Computed values

| Compound | Space group | Case | Theory | Remark | Result | experiment |
|---|---|---|---|---|---|---|
| TiV2O4 | Fd-3m, no. 227 | element: V | PBEsol+U+V (U and V by linear response) | - | maximum local magnetic moment (PBEsol+U+V) 2.23 Bohr magnetons | - |
| SrGa2Al2 | I4/mmm, no. 139 | (001) facet | r2SCAN | - | γ_surf 0.97 J m⁻² | - |
| DyMnSi | Pnma, no. 62 | - | r2SCAN | - | mean atomic volume 19.0 Å^3/atom | - |
| LaTh4N5 | I4/m, no. 87 | - | r²SCAN+rVV10 | - | B0 178 GPa | - |
| Hf6N5 | C2/m, no. 12 | - | RPBE | - | H adsorption energy (RPBE) -0.271 eV | - |
| Cs12PbHg11Sb12Se36 | Cm | - | HSE06 | - | calculated electronic band gap 1.88 eV | - |
| ZnIn2SnO6 | Ibca | carriers: electrons | HSE06 | or more | minimum vertical separation between the two lowest conduction bands near the CBM (HSE06) 3 eV | - |
| Bi3SbSe6 | P2_1/m, no. 11 | - | r²SCAN+rVV10 | - | ΔEf -0.38 eV/atom | - |
| Ba3Cu2O6 | I4/mmm, no. 139 | - | r2SCAN | - | elongation of the Wulff shape 1; equilibrium morphology flatness 1.565; fraction of the Wulff shape covered by the predominant {hkl} family 40 %; weighted surface energy of the Wulff shape 0.58 J m⁻²; formation energy at a particle size of 5 nm -1.810 eV/atom; degree of sphericity of the equilibrium crystal habit 0.89 | - |
| AgAl2 | Fm-3m | - | r2SCAN | - | ΔEf 0.00 eV/atom | - |
| Li4GeO4 (lithium orthogermanate) | Cmcm, no. 63 | - | r2SCAN | - | mean atomic volume 9.5 Å^3/atom | volume 9.60 Å³/atom (diffraction) |
| Cu2CdSnTe3S | Cm, no. 8 | - | HSE06 | - | calculated direct band gap 0.73 eV; calculated SOC-corrected band gap 0.58 eV | - |
| La3Zn3Ga2 | Cmcm, no. 63 | - | r²SCAN+rVV10, for its lowest face | - | specific surface energy 0.90 J m⁻²; work function 2.75 eV | - |
| Ag3Cd2In3Se8 | P-4 | - | r²SCAN+rVV10 | - | mean atomic volume 27.8 Å^3/atom | - |
| Y3Si6N11 | P4bm, no. 100 | (110) facet | r²SCAN+rVV10 | - | depth of the conduction band minimum below the vacuum level in semilocal DFT 0.45 eV; ionization potential (semilocal DFT) 3.91 eV | - |
| LaNiGeN | P4/nmm, no. 129 | - | r2SCAN | - | calculated electronic band gap 0.00 eV | - |
| CsGaP | C2/m | - | HSE06 | - | calculated electronic band gap 0.00 eV | - |
| Fe2Co5Be | Pbam | (031) surface | r2SCAN | - | γ_surf 2.47 J m⁻² | - |
| Ca16Cr15O42(SO6) | P-1, no. 2 | - | r²SCAN+U | - | rigidity modulus 100 GPa; Young's modulus of elasticity 254 GPa | - |
| Fe3In | Pm-3m, no. 221 | - | r2SCAN | - | calculated electronic band gap 0.00 eV | - |
| TcFe8 | Fmmm, no. 69 | (110) facet | r2SCAN | - | γ_surf 2.56 J m⁻² | - |
| Ba5SrO6 | C2/m, no. 12 | - | PBEsol | - | total magnetic moment per atom 0.00 Bohr magnetons per atom | - |
| AuAsSe | Pnma, no. 62 | - | r²SCAN+rVV10 | - | rigidity modulus 12 GPa; Young's modulus of elasticity 34 GPa | - |
| Co3Pd2 | I4/mmm | - | r2SCAN | - | ΔEf 0.02 eV/atom | - |